Computed values

Substitutional beryllium in Te (P3_121) (dopant: Be, 11.1%) was studied in hybrid DFT (HSE06), where its calculated largest eigenvalue gap in the neighborhood of the Fermi level equals 0.560 eV and its calculated E_gap (HOMO-LUMO) equals 0.560 eV. In experiments on undoped Te (hexagonal, P3121), the band gap is 0.34 eV.

Antimony incorporated on the tellurium sublattice in MnZn3Te4 (P-42m) (sublattice concentration 1/16) was studied in DFT (r2SCAN), where its calculated largest eigenvalue gap in the neighborhood of the Fermi level equals 0.982 eV and its calculated E_gap (HOMO-LUMO) equals 0.000 eV.

A neutral In-on-Al antisite (site 2 of 4) in In3GaAl4As8 (Pm) (32-atom cell) was studied in hybrid DFT (HSE06), where its calculated largest eigenvalue gap in the neighborhood of the Fermi level equals 1.516 eV and its calculated E_gap (HOMO-LUMO) equals 1.516 eV.

A nanosheet of MgTeMoO6 was studied in DFT-PBEsol, where its calculated largest eigenvalue gap in the neighborhood of the Fermi level equals 3.118 eV and its calculated E_gap (HOMO-LUMO) equals 3.118 eV.

Within DFT (LDA), geikielite (MgTiO3) (R-3) is found to have a calculated largest eigenvalue gap in the neighborhood of the Fermi level of 3.534 eV and a calculated E_gap (HOMO-LUMO) of 3.534 eV. In experiments on it, the band gap is 3.7 eV (298 K).

Within DFT-PBEsol, a neutral aluminum antisite on the zinc site in Zn2InAl3O8 (R-3m) (28 atoms/cell) is found to have a calculated largest eigenvalue gap in the neighborhood of the Fermi level of 2.676 eV and a calculated E_gap (HOMO-LUMO) of 0.000 eV.

GaAl5N3P3 (P3m1) was studied in r2SCANh (remark: doubtful: the cell isn't fully relaxed), where its calculated largest eigenvalue gap in the neighborhood of the Fermi level equals 0.378 eV and its calculated E_gap (HOMO-LUMO) equals 0.378 eV.

A neutral Si interstitial in SnSi9 (I-4) (30-atom cell) was studied in DD-r2SCANH, where its calculated largest eigenvalue gap in the neighborhood of the Fermi level equals 0.829 eV and its maximum site-projected spin moment equals 0.000 Bohr magnetons.

A neutral platinum vacancy in pyrite-type PtP2 (24 atoms/cell) was studied in DFT (LDA), where its calculated largest eigenvalue gap in the neighborhood of the Fermi level equals 0.320 eV and its calculated E_gap (HOMO-LUMO) equals 0.000 eV.

Fe6Nb6SO23 (P1) was studied in B3PW91 (remark: not the ground state; doubtful), where its calculated largest eigenvalue gap in the neighborhood of the Fermi level equals 1.688 eV and its calculated E_gap (HOMO-LUMO) equals 1.688 eV.

A neutral arsenic vacancy (site 2 of 2) in Ga2Al2PAs3 (Pmm2) (32 atoms/cell) was studied in DFT (r2SCAN) (remark: doubtful: the moment doesn't fit the electron count, so bands are partly filled on this k-mesh), where its calculated largest eigenvalue gap in the neighborhood of the Fermi level equals 0.732 eV and its calculated E_gap (HOMO-LUMO) equals 0.000 eV.

A neutral oxygen interstitial defect in Li3LuBr6 (C2) (50 atoms/cell) was studied in hybrid DFT (HSE06), where its calculated largest eigenvalue gap in the neighborhood of the Fermi level equals 4.285 eV and its calculated E_gap (HOMO-LUMO) equals 4.285 eV.

MgGeNb2O8 (Cm) was studied in PBEsol0, where its calculated largest eigenvalue gap in the neighborhood of the Fermi level equals 5.548 eV and its calculated E_gap (HOMO-LUMO) equals 5.548 eV.

Ba4Ti3O10 (Fmm2) was studied in DFT-PBEsol, where its calculated largest eigenvalue gap in the neighborhood of the Fermi level equals 2.189 eV and its calculated E_gap (HOMO-LUMO) equals 2.189 eV.

Within B1WC, CsCl2 (I4/mmm) is found to have a calculated largest eigenvalue gap in the neighborhood of the Fermi level of 3.475 eV and a calculated E_gap (HOMO-LUMO) of 3.475 eV.

Within hybrid DFT (HSE06), mercury incorporated on the cadmium sublattice in Cd2MnSbO6 (C2/m) (sublattice concentration 1/8) (remark: not the ground state) is found to have a calculated largest eigenvalue gap in the neighborhood of the Fermi level of 2.722 eV, a calculated E_gap (HOMO-LUMO) of 2.722 eV, a cell spin magnetic moment of 16 Bohr magnetons and a maximum site-projected spin moment of 3.515 Bohr magnetons.

Within hybrid DFT (HSE06), a neutral O interstitial in SnGe3Si6 (Imm2) (30-atom cell) is found to have a calculated largest eigenvalue gap in the neighborhood of the Fermi level of 0.683 eV and a calculated E_gap (HOMO-LUMO) of 0.683 eV.

Barium incorporated on the calcium sublattice in scheelite-type CaMoO4 (I4_1/a) (sublattice concentration 1/8) was studied in r2SCAN+D3(BJ), where its calculated largest eigenvalue gap in the neighborhood of the Fermi level equals 3.861 eV and its calculated E_gap (HOMO-LUMO) equals 3.861 eV. Experiment gives undoped CaMoO4 (I41/a) a band gap of 4.76 eV (single crystal, optical absorption edge).

Indium incorporated on the cobalt sublattice in double perovskite La2CoPtO6 (sublattice concentration 1/4) was studied in HISS (remark: doubtful: the run may have ended in a false, metastable or unconverged electronic or spin state), where its calculated largest eigenvalue gap in the neighborhood of the Fermi level equals 2.749 eV and its calculated E_gap (HOMO-LUMO) equals 0.000 eV.

Within HISS, potassium incorporated on the barium sublattice in langasite-type Ba3Ga3Si2NbO14 (sublattice concentration 1/6) is found to have a calculated largest eigenvalue gap in the neighborhood of the Fermi level of 3.588 eV, a calculated E_gap (HOMO-LUMO) of 2.434 eV, a cell spin magnetic moment of 1 Bohr magnetons and a maximum site-projected spin moment of 0.478 Bohr magnetons.

Aluminum incorporated on the magnesium sublattice in MgCd3Zn2O6 (R3) (sublattice concentration 1/4) was studied in r2SCAN+D4, where its calculated largest eigenvalue gap in the neighborhood of the Fermi level equals 0.693 eV and its calculated E_gap (HOMO-LUMO) equals 0.000 eV.

Ge substituting for Sn in CaMgSn (P4/nmm) (1 in 8) was studied in r2SCANh (remark: doubtful), where its calculated largest eigenvalue gap in the neighborhood of the Fermi level equals 0.471 eV and its calculated E_gap (HOMO-LUMO) equals 0.471 eV.

Within DFT (LDA), rock-salt MgSe (Fm-3m) is found to have a calculated largest eigenvalue gap in the neighborhood of the Fermi level of 1.636 eV and a calculated E_gap (HOMO-LUMO) of 1.636 eV. As measured, MgSe (zinc blende, F-43m) has a band gap of 4.05 eV (300 K).

Within SOGGA, Ir substituting for As (3-fold site) in As2Se3 (C2/m) (1 in 12) is found to have a calculated largest eigenvalue gap in the neighborhood of the Fermi level of 0.347 eV and a calculated E_gap (HOMO-LUMO) of 0.347 eV. In experiments on undoped As2Se3 (amorphous), the optical gap is 1.76 eV (298 K, Tauc gap).